First-principles data

When HfMo₂O₈ in P-3m1 (ε_biax = -1.2% in the (0001) plane) is calculated with r²SCAN+D3(BJ) (remark: without LO-TO splitting), the highest optical phonon frequency at Γ is 1040 cm^-1.

We ran SevenNet-0 (machine-learned potential) on Al₂CaO₄ in P2₁/m (ε_biax = -0.8% in the (001) plane) and found that its average volume per atom is 10.6 Å³ per atom. In the lab, unstrained Al2CaO4 (P21/c) shows a volume of 12.73 Å³/atom (diffraction).